First-principles data

## CdTl2Cl2 in I4/mmm
OFR2 results
computed band-gap energy: 1.7 eV

## RaAuSeF in P4/nmm, -1% biaxial strain parallel to (110)
B1WC results
computed band-gap energy: 1.1 eV

## CsAgMgTe2 in I-4m2, same cell size and shape as CsAgCdTe2
BLYP results
computed band-gap energy: 1.7 eV

## wurtzite zinc telluride in P63mc, sheared by +1.12% between the [0001] and [1-100] axes
DD-RSH-CAM results
computed band-gap energy: 2.5 eV
observed: ZnTe (P63mc): band gap 2.3 eV (nanostructure, micro-photoluminescence of single nanowires at room temperature)

## Sn4SSe2Te in P2/m
LDA results
computed band-gap energy: 0.0 eV

## InGaS2 in R3m
PBE0 results
computed band-gap energy: 2.6 eV

## Ag6TeSe6 in R-3m
WC results
computed band-gap energy: 0.0 eV

## In2Al5As4P3 in R3m
r2SCAN+D4 results
computed band-gap energy: 1.3 eV

## Ti4PtLi in P4/mmm
LDA results
computed band-gap energy: 0.0 eV

## Zr2ZnAl in P4/mmm
r²SCAN results
computed band-gap energy: 0.0 eV

## Fr2Tl2I3Br in Pm, +2% [001] uniaxial strain
mTASK results
computed band-gap energy: 5.5 eV

## Nb3Cr in Immm
HISS results
computed band-gap energy: 0.0 eV

## SrSc2HfO6 in R-3
GW (G0W0 from PBEsol) results
computed band-gap energy: 6.2 eV

## Nb2VIr in Ama2
HSE results
computed band-gap energy: 0.0 eV

## NaLi3Sr2S4 in Cm, same cell size and shape as NaLi3Sr2Se4
HSE results
computed band-gap energy: 4.0 eV

## MnFe2ZnN in P4/mmm
N12 results
computed band-gap energy: 0.0 eV

## Ga2SeSTe in Cc
HSE results
computed band-gap energy: 2.8 eV

## aluminium monoxycarbide in P-4m2, +3% biaxial strain parallel to (001)
revM11 results
computed band-gap energy: 7.7 eV

## VRu in P4/mmm
GGA-PBEsol results
computed band-gap energy: 0.0 eV
observed: VRu (CsCl type, Pm-3m): band gap 0 eV (a metal, no gap)

## Mg2CaBN3 in P63/mmc
HSE12 results
computed band-gap energy: 1.2 eV

## tripotassium orthovanadate in I-42m, (001) biaxial strain, ε_∥ = +2%, ε_⊥ = 0
mBJ results
computed band-gap energy: 4.8 eV

## Ga4AlN2As3 in R3m, (0001) biaxial strain, ε_∥ = +1%, ε_⊥ = 0
rMS-RPBEl results
computed band-gap energy: 0.0 eV

## CsLuScF7 in Amm2
DD-r2SCANH results
computed band-gap energy: 11.8 eV

## TaNb3Mo3Pt in Pmmm
HSE results
computed band-gap energy: 0.0 eV

## In3GaP3As in Cm, +2.4% biaxial strain in the (001) plane, other dimensions held
SOGGA results
remark: doubtful: the gap is so narrow that the bands may be crossed or inverted
computed band-gap energy: 0.1 eV

## KInGe in P-6m2
r2SCAN+rVV10 results
computed band-gap energy: 0.0 eV

## ordered AlP0.4As0.6 in I-4m2, +1% biaxial strain parallel to (110)
r²SCAN results
computed band-gap energy: 1.7 eV

## LaYTl2Te4 in P2/m
HSE results
computed band-gap energy: 1.2 eV

## CsHgBrI2 in P21/m
r²SCAN results
computed band-gap energy: 2.5 eV

## HfZrPt2S8 in C2/m
RS-DDH results
computed band-gap energy: 1.1 eV

## MoSTe in Cm, -3% [010] uniaxial strain
DD-r2SCANH results
computed band-gap energy: 1.2 eV

## ScCo3C in Pm-3m
LDA results
computed band-gap energy: 0.0 eV